{"compound": "IrLi6Sr", "space_group": "R-3m", "method": "r2SCAN", "average volume per atom [A^3/atom]": 21.2}
{"compound": "LiBe3AlS5", "space_group": "Pna21", "method": "r2SCAN", "average volume per atom [A^3/atom]": 16.4}
{"compound": "AlBe3Y", "space_group": "I-4m2", "method": "r2SCAN", "average volume per atom [A^3/atom]": 14.4}
{"compound": "Ag2ZnP2O7", "space_group": "P42/mnm", "method": "r2SCAN", "average volume per atom [A^3/atom]": 13.1, "experimental value": "volume 13.11 Å³/atom (diffraction)"}
{"compound": "K3Ni2P2", "space_group": "C2/m", "method": "r2SCAN+rVV10", "average volume per atom [A^3/atom]": 23.4}
{"compound": "Be3LaRh6Si", "space_group": "P-6m2", "method": "r2SCAN", "average volume per atom [A^3/atom]": 13.7}
{"compound": "orthorhombic calcium titanium trioxide", "method": "r2SCAN+U", "average volume per atom [A^3/atom]": 11.2, "experimental value": "volume 11.17 Å³/atom (diffraction)"}
{"compound": "B2BrClSe6Tl8", "space_group": "Cm", "method": "r2SCAN", "average volume per atom [A^3/atom]": 30.3}
{"compound": "TiTc3", "space_group": "Fm-3m", "method": "PBE", "average volume per atom [A^3/atom]": 14.7}
{"compound": "N2WZn", "space_group": "P6_3mc", "method": "HSE06", "average volume per atom [A^3/atom]": 10.5}
{"compound": "ClILu2O2", "space_group": "P4mm", "method": "rev-vdW-DF2", "average volume per atom [A^3/atom]": 20.1}
{"compound": "NbGe2", "space_group": "Fddd", "method": "r2SCAN", "average volume per atom [A^3/atom]": 16.3}
{"compound": "VO(OH)", "space_group": "Cmc21", "method": "r2SCAN+D4", "average volume per atom [A^3/atom]": 9.1}
{"compound": "O5SnZr2", "space_group": "P2_1/c", "method": "r2SCAN", "average volume per atom [A^3/atom]": 13.3}
{"compound": "MoRe", "space_group": "Pm-3m", "method": "r2SCAN", "average volume per atom [A^3/atom]": 15.2}
{"compound": "CdHSBr", "space_group": "P63mc", "method": "HSE06+D3", "average volume per atom [A^3/atom]": 21.1}
{"compound": "Sr3GeO", "space_group": "Pnma", "method": "HSE06", "average volume per atom [A^3/atom]": 25.8, "experimental value": "volume 25.73 Å³/atom (diffraction)"}
{"compound": "zinc metaborate (ZnB2O4)", "space_group": "C2", "method": "r2SCAN+D4", "average volume per atom [A^3/atom]": 9.6}
{"compound": "LiMgIrZn", "space_group": "F-43m", "method": "PBEsol", "average volume per atom [A^3/atom]": 14.2}
{"compound": "B4CdIr3", "space_group": "P6_3/m", "method": "PBEsol", "average volume per atom [A^3/atom]": 10.8}
{"compound": "TlSc5Te8", "space_group": "C2/m", "method": "r2SCAN+rVV10", "average volume per atom [A^3/atom]": 30.8}
{"compound": "AlLu2", "space_group": "P6_3/mmc", "method": "r2SCAN+rVV10", "average volume per atom [A^3/atom]": 23.7}
{"compound": "B2BeIr5Mg2", "space_group": "P4/mbm", "method": "r2SCAN", "average volume per atom [A^3/atom]": 12.2}
{"compound": "AgCuHoIn", "space_group": "P4/nmm", "method": "r2SCAN", "average volume per atom [A^3/atom]": 19.2}